First-principles data

r2SCAN meta-GGA gives Ga4PdMg [Cmcm, orthorhombic] a volume-normalised absorption cross-section of a small spherical particle in water over 400–700 nm of 8.8 μm²/μm³ and a volume-normalised absorption cross-section of a small spherical particle in water over 700–1350 nm of 2.8 μm²/μm³.
In the lab, KYb2F7 (P2) shows a volume of 15.93 Å³/atom (diffraction). r2SCAN meta-GGA predicts that KYb2F7 [Cmmm] has an atomic volume of 16.3 Å³/atom.